Formula  Symmetry  System  observed  Theory  Result
C<sub>6</sub>Cl<sub>4</sub>F<sub>8</sub>N<sub>2</sub>O<sub>6</sub>  P-1, triclinic  -  -  r2SCAN+D3(BJ)  volume 14.6 Å³ per atom
β-tin selenide  -  -  SnSe (Fm-3m): volume 27.27 Å³/atom (diffraction)  r2SCAN+rVV10  volume 26.5 Å³ per atom
delta-WN  P-6m2  +1.5% uniaxial strain along [0001]  -  HSE  theoretical band gap 0.00 eV
ordered SrAuIn<sub>0.5</sub>Ga<sub>2.5</sub>  C2, monoclinic  constrained to the Sr<sub>2</sub>Zn<sub>2</sub>InGa<sub>5</sub> lattice  -  PET-OMat-S (machine-learned potential)  shear modulus (Hill average) 20.77 GPa; Young's modulus (Hill average) 55.75 GPa; Poisson's ratio (Hill average) 0.342; longitudinal speed of sound in a polycrystal 3.358 km/s; transverse speed of sound in a polycrystal 1.644 km/s; elastic Debye temperature 195.3 K